First-principles data

| Crystal | Space group | System | Functional | Remark | Result | experiment |
|---|---|---|---|---|---|---|
| NbMo2S3Se3 | P3m1 | - | GFN1-xTB (tight binding) | doubtful: it relaxed to a cell whose proportions differ from the given one's by over 8% | N(E) within ~0.2 eV of EF 0.511 states/eV per atom | - |
| TaSeS | Pm | - | PET-OMat-S (machine-learned potential) | doubtful: it includes the strain energy of another functional's geometry | heat of formation -0.92 eV per atom | - |
| Hf2VS4Se2 | P3m1 | - | rev-vdW-DF2 | - | magnetic moment per atom 0.10 μ_B/atom | - |
| ZrNb2ReS8 | P3m1 | - | rev-vdW-DF2 | - | volume per atom 19.6 Å³ per atom | - |
| AmBi | R-3m | - | DFT (r2SCAN) | - | volume per atom 34.2 Å³ per atom | - |
| LuWN3 | R3c | - | DFT (r2SCAN) | - | elastic stiffness constant C33 206.1 GPa; elastic stiffness constant C44 26.93 GPa; ν (Hill average) 0.397; longitudinal wave speed cL in a polycrystal 4.648 km s⁻¹; S-wave velocity of the polycrystalline material 1.923 km s⁻¹; elastic Debye temperature θD 281.9 K | - |
| Co7In | Fm-3m | - | rSCAN | - | calculated bandgap 0.00 eV | - |
| CuAg3 | Pm-3m | - | DFT-PBEsol | without LO-TO splitting | highest phonon wavenumber at q = 0 (without LO–TO splitting) 192 cm-1 | - |
| C2H3P | Cmc21 | on the lattice of C2H3As | HSE06+D3 | - | calculated bandgap 4.78 eV | - |
| Pb4GeS5 | I4 | (001) plane strained biaxially by -1.6% | PET-OMAD-S (machine-learned potential) | - | volume per atom 24.0 Å³ per atom | - |
| Mo3VTe8 | Pmm2 | - | rVV10 | without LO-TO splitting | highest phonon wavenumber at q = 0 (without LO–TO splitting) 270 cm-1 | - |
| LaCeMn2Al6 | Fm-3m | - | PBEsol+SOC | - | N(E) within ~0.2 eV of EF 1.135 states/eV per atom; highest spin moment of any atom 0.578 μ_B; maximum magnitude of the site-projected orbital moment 0.763 μ_B | - |
| Li3PSe4 | Pmn21 | -2.4% biaxial strain in the (010) plane, other dimensions held | DFT (r2SCAN) | doubtful | conduction-band effective mass 0.87 m₀ | - |
| TaW3Se8 | Pmm2 | (010) plane strained biaxially by -1.6% | r²SCAN+D3(BJ) | - | maximum first-shell W–neighbour separation r_max 2.533 Å; (010) out-of-plane strain 0.603 % | - |
| Hf2NbSi2Ge | Cmmm | on the lattice of Hf2VSi2Ge | hybrid DFT (HSE06) | - | calculated bandgap 0.00 eV | - |
| Cd2NiC10N4O8H14Cl4 | P-1 | - | r²SCAN+rVV10 | - | heat of formation -0.70 eV per atom | - |
| VAsO5 | P4/nmm | - | r²SCAN+D3(BJ) | - | volume per atom 12.3 Å³ per atom | VAsO5 (P21/c): volume = 11.92 Å³/atom (298 K, diffraction) |
| PbMg4S3Se2 | I4mm | lattice fixed to that of PbCd4S3Se2 | hybrid DFT (HSE06) | - | calculated smallest direct gap 1.778 eV | - |
| Mn2CoZnC | P4/mmm | - | vdW-DF2 | - | magnetic moment per atom 1.01 μ_B/atom | - |
| TlSnSbBr6 | P312 | (0001) plane strained biaxially by -3.6% | hybrid DFT (HSE06) | - | lattice parameter a 7.216 Å; lattice constant c 7.750 Å; density ρ 4.391 g/cm3; mean distance to the closest neighbouring atom 2.884 Å; shortest Sb–X distance (X in the first shell) 2.805 Å; maximum first-shell Sb–neighbour separation r_max 2.805 Å | - |
| Ta2CrFe | Pm-3m | - | DFT (r2SCAN) | doubtful: the run may have ended in a false, metastable or unconverged electronic or spin state | N(E) within ~0.4 eV of EF 0.680 states/eV per atom; spin polarisation near the Fermi level 8.13 %; highest spin moment of any atom 1.520 μ_B; configurational energy (Fm-3m ordering taken as zero) -0.641 meV/atom | - |
| SrBi2PbO6 | R3 | - | SevenNet-0 (machine-learned potential) | - | bulk modulus 66 GPa | - |
| HfPd2Al | P63/mmc | - | PET-OMAD-S (machine-learned potential) | - | heat of formation -0.85 eV per atom | - |
| ZrSiTe | - | sheet, uniaxial ε = +1% along the shortest lattice translation | HSE03 | - | calculated bandgap 0.00 eV | - |